Calculated properties

HfZr2Ni (P4/mmm) was studied in DFT-PBEsol, where its lowest optical phonon at the zone centre (negative if imaginary) equals 99.53 cm⁻¹.

Within DFT-r2SCAN, NbB4 (Immm) (remark: without LO-TO splitting) is found to have a top optical phonon of 813 cm-1.

Be4Se3O (P-43m) (+2% uniaxial deformation along [110], cell otherwise fixed) was studied in SOGGA11-X, where its computed band gap equals 4.4 eV.

Within DFT-PBEsol, Ga4PBiSb2 (Pmm2) is found to have an elastic Debye temperature of 254.4 K.

Within DFT (LDA), Rb2NbCl6 (Fm-3m) is found to have an energy of formation of -1.9 eV/atom. Experiment gives it a formation enthalpy of -1619 kJ/mol.

Within DFT-PBEsol, Ce3GaN (Pm-3m) is found to have a lattice constant a of 4.764 Å, a density of 7.741 g/cm³, a mean distance to the nearest neighbour of 2.579 Å and a mean distance from N to its 6 nearest neighbours of 2.382 Å. When it is measured, a = 4.982 Å (X-ray powder diffraction).

ScInSe2 (R-3m) was studied in DFT-r2SCAN, where its bulk modulus equals 45 GPa.

Within AK13, Be2Mg2Se3S (Cm) (remark: doubtful) is found to have a hole mass (harmonic mean over directions) of 0.762 m_e.

Within r2SCAN+D3(BJ), Ruddlesden–Popper Sr3Ti2O7 (I4/mmm) is found to have a computed band gap of 2.4 eV. In the lab, it shows a band gap of 3.44 eV (powder, 295 K, diffuse reflectance).

Within DFT-r2SCAN, cadmium diarsenide (I4122) (biaxially strained by -4.5% in the (110) plane, cell otherwise fixed) is found to have a computed smallest direct gap of 1.367 eV.

Within DFT-PBEsol, CaNiGa2 (Cmcm) is found to have a phonon-limited resistivity at 300 K of 18 μΩ cm.

BaAl2Sn3 (P6/mmm) was studied in TM (remark: doubtful: it includes the strain energy of another functional's geometry), where its energy of formation equals -0.2 eV/atom.